DFT results

1. orthorhombic Bi3PdPt2Lu3 (Imm2): GGA-PBEsol (remark: doubtful) density of states within about 0.2 eV of the Fermi level 0.050 states/eV per atom
2. BeCd2HgTe4 (Pm): PET-MAD-S 1.6 (machine-learned potential) (remark: without LO-TO splitting) highest zone-center phonon frequency 421 cm⁻¹
3. cubic Zr2CaBaO6 (Fm-3m): SevenNet-0 (machine-learned potential) bulk modulus 156 GPa
4. trigonal ZrHfS4 (P-3m1), at p = 2 GPa: PBE+D3(BJ) (remark: doubtful) mean electronic relative permittivity 10.49
5. tetragonal TiSiN (I4_1md): r²SCAN density of states within about 0.2 eV of the Fermi level 0.271 states/eV per atom, spin polarisation near the Fermi level 28.92 %, largest spin moment on one atom 0.726 μB
6. orthorhombic LiAsCr4O8 (Imm2): SevenNet-0 (machine-learned potential) (remark: doubtful) shear modulus (Hill average) 20.21 GPa, Young's modulus (Hill average) 57.77 GPa, Poisson's ratio (Hill average) 0.429, longitudinal speed of sound in a polycrystal 6.018 km/s, transverse speed of sound in a polycrystal 2.124 km/s, elastic Debye temperature 322.6 K
7. monoclinic AlGa2ScO6 (Cm), under biaxial strain of +1.5% in the (100) plane: GGA-PBE volume 11.0 Å³ per atom
8. tetragonal TiVHf2O8 (P-4m2): PET-OMat-S (machine-learned potential) (remark: without LO-TO splitting) highest zone-center phonon frequency 678 cm⁻¹
9. monoclinic EuB2S4 (P2_1/c): PBE+U largest spin moment on one atom 6.740 μB
10. hexagonal titanium monoaluminide (P-6m2): EAM (force field) volume 17.6 Å³ per atom
11. rhombohedral TiFe2CaO6 (R3): MACE-MPA-0 (machine-learned potential) (remark: without LO-TO splitting) highest zone-center phonon frequency 603 cm⁻¹
12. orthorhombic GaInP2 (Aem2): MS2 (remark: doubtful: it includes the strain energy of another functional's geometry) formation energy -0.31 eV per atom
13. tetragonal CuFe (P4/mmm): PET-OMat-S (machine-learned potential) formation energy 0.09 eV per atom [measured: CuFe (alloy, Fm-3m): formation enthalpy = 25.99 kJ/mol (DSC heat of decomposition into Fe and Cu)]
14. orthorhombic PdPt3Co2Si3 (Amm2): GGA-PBEsol volume 13.4 Å³ per atom
15. trigonal BiSb5S6 (P3m1): PBE+D3(BJ) density 5.619 g/cm³, mean distance to the nearest neighbour 2.755 Å, lattice constant a 3.993 Å, lattice constant c 21.62 Å, mean distance from the S site to its first shell of neighbours 2.902 Å
16. HfAg5Sn2 (Pmm2), +2% biaxial strain in the (100) plane, other dimensions held: GGA-PBEsol density of states within about 0.2 eV of the Fermi level 0.434 states/eV per atom, energy relative to the unstrained cell 9.967 meV/atom, mean in-plane stress, positive in tension 4.032 GPa